Computed values

Within LDA, WN [I4/mmm] (-1.2% biaxial strain in the (001) plane) is found to have a density of states within about 0.2 eV of the Fermi level of 0.352 states/eV per atom, an energy relative to the unstrained cell of 7.877 meV/atom and a mean in-plane stress, positive in tension of -9.446 GPa. Within PET-MAD-S 1.6 (machine-learned potential), hafnon (HfSiO₄) (+3.6% uniaxial strain along [100], other dimensions held) (remark: without LO-TO splitting) is found to have a highest zone-center phonon of 968 cm⁻¹. Measurements on unstrained HfSiO4 (I41/amd) find a highest zone-centre phonon of 1022 cm⁻¹ (powder, Raman spectroscopy). MgZn₅O₆ [#8] (-3% uniaxial strain along [100]) was studied in PBE, where its hole mass (harmonic mean over directions) equals 0.617 m_e. Within PET-OMat-S (machine-learned potential), Zr₃Ge₃N₈ [#146] (remark: without LO-TO splitting) is found to have a highest zone-center phonon of 793 cm⁻¹. InNbO₄ [#115] was studied in MACE-MPA-0 (machine-learned potential), where its volume equals 11.7 Å³ per atom. When InNbO4 (P2/c) is measured, the volume is 11.96 Å³/atom (diffraction). Na₄SSe [#123] (-2% biaxial strain in the (001) plane) was studied in PET-MAD-S 1.6 (machine-learned potential) (remark: without LO-TO splitting), where its highest zone-center phonon equals 243 cm⁻¹. Within r2SCAN+rVV10, SnMoS₄ [#187] (-2.4% biaxial strain in the (0001) plane) is found to have a volume of 19.4 Å³ per atom. Bi₄AsO₄I [#12] (+0.75% uniaxial strain along [100]) was studied in SevenNet-l3i5 (machine-learned potential), where its energy relative to the unstrained cell equals 0.222 meV/atom and its uniaxial stress, positive in tension equals 0.443 GPa. Within HSEsol, HfTi3O8 [Cm] (+2.4% biaxial strain in the (010) plane) is found to have a computed smallest direct gap of 4.503 eV. Y₂VN₂O₂ [#187] (at 2.5 GPa) was studied in MACE-MPA-0 (machine-learned potential), where its volume equals 13.4 Å³ per atom. Within PET-OMAD-S (machine-learned potential), c-BP is found to have a shear modulus (Hill average) of 133.7 GPa, a Young's modulus (Hill average) of 313.4 GPa, an elastic constant C11 of 300.2 GPa, an elastic constant C12 of 89.27 GPa, an elastic constant C44 of 156.6 GPa and a Poisson's ratio (Hill average) of 0.173. Experiment gives it a shear modulus of 136 GPa, a Young's modulus of 362 GPa (polycrystal, nanoindentation), a C11 of 354 GPa (single crystal, picosecond interferometry at room temperature), a C12 of 100 GPa (zincblende, 298 K, Brillouin scattering), a C44 of 160 GPa (293 K) and a Poisson's ratio of 0.19. InAlPSb [#25] (-2% uniaxial strain along [001]) was studied in LDA, where its lowest optical phonon at the zone centre (negative if imaginary) equals 64.26 cm⁻¹. Within r2SCAN, Pb₂ZnSeTe₂ [#156] is found to have an electron effective mass of 0.20 electron masses. Within r2SCAN+D4, PbFCl-type BiOBr (-0.75% uniaxial strain along [100]) is found to have a volume of 21.0 Å³ per atom. Measurements on unstrained BiOBr (P4/nmm) find a volume of 20.64 Å³/atom (diffraction). W₂Mo₂Te₅SSe₂ [#8] (+2.4% biaxial strain in the (100) plane) was studied in r2SCAN+rVV10, where its electron effective mass equals 0.74 electron masses. HfZrWSe₆ [#156] was studied in revPBE (remark: doubtful: it includes the strain energy of another functional's geometry), where its formation energy equals -0.86 eV per atom. MgSnO3 [R-3] (on the lattice of MgTiO3) was studied in LDA, where its computed smallest direct gap equals 3.484 eV. Within PBEsol+D3(BJ), Hg₄Zn₂Se₃Te₃ [#6] (remark: doubtful: it includes the strain energy of another functional's geometry) is found to have a formation energy of -0.20 eV per atom. Li₂SiO₃ [#36] was studied in revPBE (remark: doubtful: it includes the strain energy of another functional's geometry), where its formation energy equals -2.40 eV per atom. Experimentally, it has a formation enthalpy of -1648.1 kJ/mol (298 K). Within PBEsol, Ti₂AgCu₃ [#156] is found to have a volume of 13.9 Å³ per atom. Within PBE, cubic HfO₂ [#225] is found to have a computed smallest direct gap of 3.990 eV. Measurements on HfO2 (phase not stated) find a smallest direct gap of 5.9 eV. Within rev-vdW-DF2, SnMoSe₄ [#10] is found to have a volume of 23.5 Å³ per atom. SrTi₂HfO₆ [#155] was studied in PBE, where its lattice constant a equals 5.593 Å, its lattice constant c equals 13.23 Å, its density equals 6.362 g/cm³ and its mean distance to the nearest neighbour equals 2.025 Å. Within SCAN, Sr₂HfSnO₆ [#87] is found to have an electron effective mass of 0.39 electron masses. Within r2SCAN, Sr3Ru2O5Br2 [I4/mmm] (-1.5% biaxial strain in the (001) plane) is found to have a density of states within about 0.4 eV of the Fermi level of 0.603 states/eV per atom. HfZrO₄ [#115] was studied in PBE, where its density equals 8.072 g/cm³, its mean distance to the nearest neighbour equals 2.071 Å, its lattice constant a equals 3.609 Å, its lattice constant c equals 5.270 Å and its mean distance from the Zr site to its 4 nearest neighbours equals 2.076 Å. Within r2SCAN+rVV10, Mg₂AlTaO₆ [#225] is found to have a volume of 10.8 Å³ per atom. Within PBE+U, EuCo9Ge2 [I41/amd] is found to have a lattice constant a of 9.858 Å and a lattice constant c of 6.425 Å. NbCl₄ [#12] (at 0.5 GPa) was studied in PBE+D3(BJ), where its volume equals 23.7 Å³ per atom. When NbCl4 (C2/m) at ambient pressure is measured, the volume is 24.57 Å³/atom (diffraction). O1-NiO2 [P-3m1] was studied in PBE+D3(BJ), where its density equals 4.990 g/cm³, its mean distance to the nearest neighbour equals 1.881 Å, its lattice constant a equals 2.818 Å, its lattice constant c equals 4.388 Å and its shortest distance from Ni to another atom equals 1.881 Å. Li₂BiNbO₆ [#83] was studied in SevenNet-l3i5 (machine-learned potential), where its volume equals 12.6 Å³ per atom. Within rigid-ion Morse (force field), MgZnO₂ [#166] is found to have a shear modulus (Hill average) of 106.8 GPa, a Young's modulus (Hill average) of 267.1 GPa and an energy relative to the Pmc21 structure of -94.60 meV/atom.